{"compound": "monoclinic In3Ag5O4", "space_group": "C2/m, monoclinic", "method": "PBEsol", "lattice constant a [Å]": 10.49, "lattice constant b [Å]": 6.241, "lattice constant c [Å]": 7.598, "density [g/cm³]": 7.116, "mean distance to the nearest neighbour [Å]": 2.280, "β of the conventional cell [°]": 117.2}
{"compound": "monoclinic YScTa2O8", "space_group": "C2, monoclinic", "method": "LDA", "lattice constant a [Å]": 6.785, "lattice constant b [Å]": 10.58, "lattice constant c [Å]": 4.957, "density [g/cm³]": 7.713, "mean distance to the nearest neighbour [Å]": 1.949, "β of the conventional cell [°]": 131.0}
{"compound": "Sr2ZrTiO6", "space_group": "Fm-3m", "method": "r2SCAN+rVV10", "volume [Å³ per atom]": 12.9}
{"compound": "Ni5Se8", "space_group": "C2/m", "method": "PBE", "lattice constant a [Å]": 10.23, "lattice constant b [Å]": 7.211, "lattice constant c [Å]": 8.043, "density [g/cm³]": 6.642, "mean distance to the nearest neighbour [Å]": 2.407, "β of the conventional cell [°]": 128.8}
{"compound": "orthorhombic Sn4Ge3C3", "space_group": "Imm2, orthorhombic", "method": "PBE", "density of states within about 0.2 eV of the Fermi level [states/eV per atom]": 0.242}
{"compound": "HfO2", "space_group": "Pca21", "system": "+2% biaxial strain in the (001) plane", "method": "PBE", "longest distance from Hf to its first shell of neighbours [Å]": 2.373, "strain normal to the (001) plane [%]": -0.969}
{"compound": "rhombohedral Mg2Cd2Zn3S7", "space_group": "R3m, rhombohedral", "method": "SevenNet-0+D3(BJ) (machine-learned potential)", "elastic constant C44 [GPa]": 18.39, "Poisson's ratio (Hill average)": 0.349, "longitudinal speed of sound in a polycrystal [km/s]": 4.969, "transverse speed of sound in a polycrystal [km/s]": 2.392, "elastic Debye temperature [K]": 286.5}
{"compound": "rhombohedral boron oxide", "space_group": "R-3c, rhombohedral", "method": "r2SCAN+rVV10", "density [g/cm³]": 2.408, "mean distance to the nearest neighbour [Å]": 1.368, "lattice constant a [Å]": 4.360, "lattice constant c [Å]": 17.50, "mean distance from the O site to its 2 nearest neighbours [Å]": 1.368, "experimental value": "B2O3 (amorphous): density 1812 kg/m³ (298 K)"}
{"compound": "hexagonal MgLi3", "space_group": "P63/mmc, hexagonal", "method": "PBE+D3(BJ)", "remark": "doubtful", "density of states at the Fermi level [states/eV per atom]": 0.379}
{"compound": "trigonal MgZn5O6", "space_group": "P3m1, trigonal", "system": "under uniaxial strain of +2% in the [1-100] direction, other dimensions fixed", "method": "r2SCAN", "energy relative to the unstrained cell [meV/atom]": 2.832, "uniaxial stress, positive in tension [GPa]": 4.071}
{"compound": "monoclinic TaW3Se5Te3", "space_group": "Pm, monoclinic", "system": "ε_[100] = +0.75%, uniaxial", "method": "PBE+D3(BJ)", "volume [Å³ per atom]": 22.0}
{"compound": "tetragonal Cs2LaTa2O8", "space_group": "P4/mmm, tetragonal", "method": "PBEsol", "remark": "doubtful", "density of states within about 0.4 eV of the Fermi level [states/eV per atom]": 0.378}
{"compound": "monoclinic W3Mo5N8", "space_group": "Cm, monoclinic", "method": "PBE", "volume [Å³ per atom]": 10.2}
{"compound": "orthorhombic HfTi2NbSi4", "space_group": "Pmmm, orthorhombic", "method": "PBE", "density of states within about 0.2 eV of the Fermi level [states/eV per atom]": 0.586}
{"compound": "monoclinic CdHgZn2S4", "space_group": "Cm, monoclinic", "method": "PBE0@PBE", "computed band gap [eV]": 2.54}
{"compound": "2H-silicon carbide", "space_group": "P63mc, hexagonal", "system": "ε_[11-20] = -2.25%, uniaxial", "method": "PBEsol", "remark": "without LO-TO splitting", "top optical phonon [cm⁻¹]": 834, "experimental value": "unstrained SiC (3-layer polytype, F-43m): highest zone-centre phonon 795 cm⁻¹ (Raman)"}